Computed values

| formula | space group | system | method | remark | result | measured |
|---|---|---|---|---|---|---|
| two-layer pseudowollastonite (monocalcium silicate) | - | substitutional Au on the Si site (site 2 of 2), 1 in 6 | DD-r2SCANH | doubtful | calculated largest energy gap near the Fermi level 3.864 eV | - |
| niobium trisulphide-I | No. 2 | - | HSE06 hybrid DFT | - | calculated largest energy gap near the Fermi level 1.109 eV; calculated occupied-unoccupied gap 1.109 eV | band gap = 1.0 eV (photoconduction edge) |
| PbSn$_4$Te$_5$ | No. 12 | neutral Sn monovacancy (site 1 of 2), 30-atom cell | HSE06 hybrid DFT | - | calculated largest energy gap near the Fermi level 0.597 eV; calculated occupied-unoccupied gap 0.000 eV | - |
| Cs2ZrO3 | Cmcm | neutral O vacancy (6-fold site), 36-atom cell | DFT (PBEsol) | - | calculated largest energy gap near the Fermi level 2.952 eV; calculated occupied-unoccupied gap 0.962 eV | - |
| In4GaN5 | Imm2 | - | HSE06 hybrid DFT | - | calculated largest energy gap near the Fermi level 0.793 eV; calculated occupied-unoccupied gap 0.793 eV | Ga0.2In0.8N (alloy, P63mc): band gap = 0.98 eV (film, 10 K, photoluminescence) |
| VNICl3 | - | sheet | optPBE-vdW | - | calculated largest energy gap near the Fermi level 1.158 eV; calculated occupied-unoccupied gap 1.158 eV | - |
| Ag$_5$F$_8$In | No. 82 | - | HSE06 hybrid DFT | - | calculated largest energy gap near the Fermi level 2.030 eV; calculated occupied-unoccupied gap 2.030 eV | - |
| RbLiTeCl6 | P312 | - | r2SCAN meta-GGA | - | calculated largest energy gap near the Fermi level 3.365 eV; calculated occupied-unoccupied gap 3.365 eV | - |
| K4NaAt5 | R-3m | Te substituting for At (site 2 of 3), 1 in 15 | HSE06 hybrid DFT | - | calculated largest energy gap near the Fermi level 1.947 eV; calculated occupied-unoccupied gap 1.232 eV; net spin magnetisation per cell 1 μB; largest local magnetic moment (spin contribution) 0.759 μB | - |
| InGaBAs3 | P1 | - | HSE06 hybrid DFT | - | calculated largest energy gap near the Fermi level 0.622 eV; calculated occupied-unoccupied gap 0.622 eV | - |
| AcITl | - | neutral Tl antisite on the I site in a sheet, 24-atom cell | HISS | - | calculated largest energy gap near the Fermi level 0.475 eV; calculated occupied-unoccupied gap 0.475 eV; net spin magnetisation per cell 2 μB; largest local magnetic moment (spin contribution) 0.680 μB | - |
| ordered GeSe$_{0.5}$Te$_{0.5}$ | - | substitutional Li on the Ge site (3-fold site) in a sheet, 12.5% Li | HSE06 hybrid DFT | - | calculated largest energy gap near the Fermi level 0.693 eV; calculated occupied-unoccupied gap 0.000 eV | - |